Calculated properties

Zn0.933Ca0.067Se [F-43m], random substitutional alloy
functional: r2SCAN
volume: 23.4 Å³ per atom

monoclinic GeSi2As3 [C2/m]
functional: r²SCAN+rVV10
volume: 23.2 Å³ per atom

tetragonal Mo2Y2O7 [I41/a]
functional: r²SCAN+U
volume: 12.4 Å³ per atom
expt.: Mo2Y2O7 (Fd-3m): volume 12.17 Å³/atom (diffraction)

monoclinic TiGa4O8 [C2/m]
functional: r2SCAN
volume: 11.2 Å³ per atom